DFT results

formula, symmetry, system, method, remark, result, lab value
hexagonal Mn3FeCoGe3, "P6322, no. 182", -, PBEsol, -, lattice constant a 6.944 Å; lattice constant c 4.810 Å; density 8.225 g/cm³; mean distance to the nearest neighbour 2.406 Å, -
orthorhombic CaPbSn2O6, "Pmm2, no. 25", -, r²SCAN, -, lattice constant a 4.044 Å; lattice constant b 8.112 Å; lattice constant c 4.115 Å; density 7.143 g/cm³; mean distance to the nearest neighbour 2.122 Å; shortest distance from O to its first shell of neighbours 2.005 Å, -
orthorhombic indium monobromide, "Cmcm, no. 63", under biaxial strain of -1.5% in the (010) plane, PBEsol, -, lattice constant a 4.400 Å; lattice constant b 12.15 Å; lattice constant c 4.412 Å; density 5.484 g/cm³; mean distance to the nearest neighbour 3.002 Å; shortest distance from Br to its first shell of neighbours 3.002 Å, "InBr (Cmcm): a = 4.46, b = 12.39, c = 4.73 Å (diffraction, on the paper's own axes); unstrained InBr (orthorhombic, Cmcm): density = 4.96 g/cm³ (298 K)"
Hf2Ta3Si4, P21/c, -, r²SCAN, -, lattice constant a 6.825 Å; lattice constant b 6.818 Å; lattice constant c 6.660 Å; density 11.50 g/cm³; mean distance to the nearest neighbour 2.553 Å; β of the conventional cell 109.4 °, -
cubic Au2Si, "Fm-3m, no. 225", -, r²SCAN, -, lattice constant a 5.984 Å; density 13.08 g/cm³; mean distance to the nearest neighbour 2.591 Å, -
Li3CrH6, C2/m, -, PBEsol, -, lattice constant a 8.423 Å; lattice constant b 4.847 Å; lattice constant c 4.762 Å; density 1.628 g/cm³; mean distance to the nearest neighbour 1.755 Å; β of the conventional cell 124.2 °, -
trigonal TiPt2S3Se3, "P3m1, no. 156", under biaxial strain of +0.8% in the (0001) plane, HSE06+D3, -, lattice constant a 3.596 Å; lattice constant c 16.74 Å; density 6.832 g/cm³; mean distance to the nearest neighbour 2.440 Å; shortest distance from Pt to its first shell of neighbours 2.397 Å; longest distance from Pt to its first shell of neighbours 2.463 Å, -
simple cubic barium bismuth oxide, -, at 6 GPa, PBEsol, -, lattice constant a 4.298 Å; density 8.249 g/cm³; change in volume -4.503 %, BaBiO3 (orthorhombic) at ambient pressure: density = 7.88 g/cm³
orthorhombic KUCuS3, "Cmcm, no. 63", +1% axial strain in the [001] direction, PBEsol, -, lattice constant a 3.877 Å; lattice constant b 13.83 Å; lattice constant c 10.21 Å; density 5.301 g/cm³; mean distance to the nearest neighbour 2.506 Å; shortest distance from Cu to its first shell of neighbours 2.282 Å, "KUCuS3 (Cmcm): a = 3.971, b = 13.894, c = 10.29 Å (293 K, diffraction, on the paper's own axes)"
cubic barium yttrium niobate, "Fm-3m, no. 225", +1% axial strain in the [111] direction, PBEsol, -, lattice constant a 8.417 Å; density 6.154 g/cm³; mean distance to the nearest neighbour 2.207 Å; shortest distance from O to its first shell of neighbours 1.989 Å; longest distance from O to its first shell of neighbours 2.219 Å; mean transverse strain -0.304 %, "unstrained Ba2YNbO6 (Fm-3m): a = 8.436 Å, density = 6.11 g/cm³"
orthorhombic ordered Cd0.25Hg0.75S, "Fmm2, no. 42", -, HSE06, -, lattice constant a 8.376 Å; lattice constant b 8.372 Å; lattice constant c 11.85 Å; density 6.735 g/cm³; mean distance to the nearest neighbour 2.559 Å, -
monoclinic Rh3ReAs4, "Pm, no. 6", under biaxial strain of +2% in the (001) plane, r²SCAN, -, lattice constant a 5.798 Å; lattice constant b 3.598 Å; lattice constant c 6.118 Å; density 10.34 g/cm³; mean distance to the nearest neighbour 2.458 Å; shortest distance from Rh to its first shell of neighbours 2.458 Å, -
Ag5Pd5Sn2, Pmmm, Pmmm order with 67% unlike pairs, r²SCAN, -, lattice constant a 4.076 Å; lattice constant b 4.153 Å; lattice constant c 11.92 Å; density 10.77 g/cm³; mean distance to the nearest neighbour 2.805 Å, -
triclinic C6H8B2O4, "P-1, no. 2", -, HSE06+D3, -, lattice constant a 4.913 Å; lattice constant b 5.276 Å; lattice constant c 7.260 Å; density 1.538 g/cm³; mean distance to the nearest neighbour 1.102 Å, "a = 4.989, b = 5.305, c = 7.368 Å (293 K, X-ray diffraction, on the paper's own axes)"
orthorhombic CaCdCu4O6, "Pmm2, no. 25", under biaxial strain of +1% in the (001) plane, r²SCAN, -, lattice constant a 4.072 Å; lattice constant b 10.21 Å; lattice constant c 3.494 Å; density 5.747 g/cm³; mean distance to the nearest neighbour 1.941 Å; shortest distance from O to its first shell of neighbours 1.868 Å, -
monoclinic Pt2Ge2TeSe, "P21, no. 4", -2% axial strain in the [010] direction, HSE06, -, lattice constant a 6.177 Å; lattice constant b 6.031 Å; lattice constant c 6.178 Å; density 10.71 g/cm³; mean distance to the nearest neighbour 2.504 Å; shortest distance from Te to its first shell of neighbours 2.603 Å, -
rhombohedral Cd3Pb4S3Se4, "R3m, no. 160", -, r²SCAN, -, lattice constant a 4.143 Å; lattice constant c 71.52 Å; density 7.395 g/cm³; mean distance to the nearest neighbour 2.898 Å, -
monoclinic ordered BaSn0.75Ge2.25, "Cm, no. 8", -, r²SCAN, -, lattice constant a 11.54 Å; lattice constant b 11.36 Å; lattice constant c 8.603 Å; density 6.071 g/cm³; mean distance to the nearest neighbour 2.825 Å; β of the conventional cell 130.8 °, -
RuAg2Cu3, P3m1, -1.2% biaxial strain in the (0001) plane, PBEsol, -, lattice constant a 2.646 Å; lattice constant c 13.27 Å; density 10.47 g/cm³; mean distance to the nearest neighbour 2.583 Å; shortest distance from Ag to its first shell of neighbours 2.646 Å; longest distance from Ag to its first shell of neighbours 2.863 Å, -
In3AlGaPAs4, C2, -3% biaxial strain in the (100) plane, HSE06, doubtful: the cell may not be fully relaxed, lattice constant a 6.017 Å; density 5.231 g/cm³; mean distance to the nearest neighbour 2.485 Å; shortest distance from In to its first shell of neighbours 2.529 Å; longest distance from In to its first shell of neighbours 2.587 Å; strain normal to the (100) plane 2.551 %, -
BaPb3, R-3m, +1.5% uniaxial strain along [0001], r²SCAN, -, lattice constant a 7.364 Å; lattice constant c 26.50 Å; density 9.115 g/cm³; mean distance to the nearest neighbour 3.382 Å; shortest distance from Ba to its first shell of neighbours 3.682 Å; longest distance from Ba to its first shell of neighbours 3.784 Å, "unstrained BaPb3 (Mg3In type, R-3m): density = 9.62 g/cm³ (single crystal, X-ray density, single-crystal X-ray diffraction); unstrained BaPb3 (hR9, R-3m): a = 7.287, c = 25.77 Å"
tetragonal WV4, "I4/m, no. 87", -, r²SCAN, -, lattice constant a 6.752 Å; lattice constant c 3.033 Å; density 9.310 g/cm³; mean distance to the nearest neighbour 2.602 Å; shortest distance from V to its first shell of neighbours 2.596 Å; longest distance from V to its first shell of neighbours 3.033 Å, -
hexagonal NbW3Se6Te2, "P-6m2, no. 187", -0.8% axial strain in the [1-100] direction, r2SCAN+D3(BJ), -, lattice constant a 3.339 Å; lattice constant c 27.00 Å; density 8.683 g/cm³; mean distance to the nearest neighbour 2.593 Å; shortest distance from Se to its first shell of neighbours 2.534 Å; longest distance from Se to its first shell of neighbours 2.545 Å, -
tetragonal Sc2FeAlC, "P4/mmm, no. 123", at 6 GPa, r²SCAN, -, lattice constant a 4.470 Å; lattice constant c 3.607 Å; density 4.257 g/cm³; mean distance to the nearest neighbour 2.190 Å; shortest distance from Fe to its first shell of neighbours 1.803 Å; longest distance from Fe to its first shell of neighbours 1.803 Å, -